compound; space group; case; functional; remark; volume [Å³ per atom]; experiment
MoNbS3Se; P3m1; -1.5% uniaxial strain parallel to [11-20]; rVV10; -; 19.8; -
B2Nb4SnTe; P-6m2; -2.4% uniaxial strain parallel to [11-20]; DFT (PBEsol); -; 16.0; -
Co3Cu2W; P4/mmm; -; PET-OMat-S (machine-learned potential); -; 12.0; -
La3ZnN; P4/mmm; -; PET-OMat-S (machine-learned potential); -; 24.5; -
ordered CdSe0.5Te0.5; R3m; -; r²SCAN+rVV10; -; 31.4; -
Cd2O8Sn3; C2/m; under 4.5 GPa; r2SCAN meta-GGA; -; 13.1; -
Ca3Se4Sn; P4/mmm; ε_biax = -1.6% in the (001) plane; r2SCAN meta-GGA; -; 25.9; -
Cu2In; C2/c; -; HSE06 hybrid DFT; -; 15.3; -
TiIrPtFe; Pmmm; -; DFT (PBEsol); -; 13.6; -
Pb6Se7Sn; R-3m; -; HSE06 hybrid DFT; -; 29.1; -
vacancy-ordered double perovskite cesium hexachloroplatinate; -; -; PET-OMat-S (machine-learned potential); -; 32.9; volume = 29.35 Å³/atom (diffraction)
BaGe2Rh2; I4/mmm; -; MACE-MPA-0 (machine-learned potential); -; 22.0; -
ordered Na0.75Li0.25HTe; P1; -; r2SCAN meta-GGA; doubtful; 28.9; -
CuIn; P6_3/mmc; -; DFT (PBEsol); -; 18.2; -
FePd (iron palladium); I4_1/amd; ε_biax = +0.5% in the (001) plane; MEAM (force field); -; 13.6; -
ScHfGa6; P4/mmm; -; PET-OMat-S (machine-learned potential); -; 17.5; -
Na2PtSe2; Cmc2_1; -1.2% uniaxial strain parallel to [010]; HSE06 hybrid DFT; -; 22.7; -
CaCuAs; P4/nmm; -; r²SCAN+SOC; -; 19.4; -
RuSn4P4; P1; -; Hartree-Fock; -; 24.0; -
CuZn3Te4; P-43m; -1% biaxial strain in the (110) plane; MACE-MPA-0 (machine-learned potential); -; 29.0; -
Cl4Fr2I2Mn; I4/mmm; -; HISS; -; 35.1; -
Cu2Sn2Sr; C2/m; -; PET-MAD-S 1.6 (machine-learned potential); -; 22.4; -
PdSn; P63/mmc; -; SOGGA; -; 19.5; PdSn (Pnma): volume = 18.74 Å³/atom (diffraction)
CoRh3Si8; Pm-3m; -; MS-B86bl; -; 14.4; -